Within WC, Li2InBS4 [I-4, No. 82] is found to have an electron effective mass of 0.40 m₀.
Cs3HF2 [P-3m1, No. 164] was studied in DFT (LDA), where its calculated E_gap equals 2.95 eV.
LaLi4In [Cmmm, No. 65] was studied in DFT (PBEsol), where its calculated E_gap equals 0.00 eV.
BaNbP2O8 [C2/m, No. 12] was studied in DFT (PBEsol), where its lowest ω_opt(Γ) (< 0 if imaginary) equals 49.15 cm⁻¹.
Within DFT (LDA), InBiO4 [P2/c, No. 13] ((001) plane strained biaxially by +1.5%) is found to have a mean atomic volume of 13.1 Å3/atom.
MgAu2GeO4 [I-4, No. 82] was studied in MS2, where its near-Fermi-level density of states (DOS, window half-width ≈ 0.2 eV) equals 0.401 states/eV per atom.
Within r2SCAN-L, Sr2FeO2F2 [I4/mmm] (remark: doubtful: it includes the strain energy of another functional's geometry) is found to have an E_form of -2.93 eV atom⁻¹.
Ta2Si [P-3m1] (-1% biaxial strain in the (10-10) plane) was studied in DFT (PBEsol), where its near-Fermi-level density of states (DOS, window half-width ≈ 0.2 eV) equals 0.419 states/eV per atom, its average band velocity magnitude at EF equals 5.149 10⁵ m/s, its strain energy Es equals 1.145 meV per atom and its mean in-plane stress (negative in compression) equals -1.263 GPa.
double perovskite Ba2YSbO6 [Fm-3m] was studied in DFT (PBEsol), where its mean atomic volume equals 14.8 Å3/atom.
Within SCAN, Pb6S5Te [C2/m, No. 12] (remark: doubtful: it includes the strain energy of another functional's geometry) is found to have an E_form of -0.57 eV atom⁻¹.
Within DFT (r2SCAN), Zr8Fe3Ni [P422, No. 89] is found to have a near-Fermi-level density of states (DOS, window half-width ≈ 0.4 eV) of 0.965 states/eV per atom, a largest normal-mode wavenumber at the simulation cell's Brillouin-zone center of 263.8 cm⁻¹ and an energy of mixing ΔE_mix (reference states: Zr2Ni and Zr2Fe, both in space group I4/mcm) of 0.729 meV per atom.
rocksaline MgMoN2 (+2% uniaxial deformation along [0001]) was studied in AM05, where its mean atomic volume equals 9.7 Å3/atom. Experiment gives unstrained MgMoN2 (P63/mmc) a volume of 9.68 Å³/atom (298 K, diffraction).
Ag4I3Br [I-42m, No. 121] was studied in DFT (PBEsol), where its bulk elastic modulus equals 35 GPa.
Within AM05, MgLa2InN [P4/mmm] is found to have a near-Fermi-level density of states (DOS, window half-width ≈ 0.2 eV) of 0.351 states/eV per atom.
In3Al2P4Bi [R3m, No. 160] was studied in DFT (r2SCAN) (remark: without LO-TO splitting), where its ω_max(Γ) equals 431 cm⁻¹.
double perovskite LiLa2NbO6 ([001], [010] shear strain component = +3%) was studied in PET-OMAD-S+D3(BJ) (machine-learned potential), where its strain energy Es equals 2.198 meV per atom and its σ_shear equals 1.841 GPa.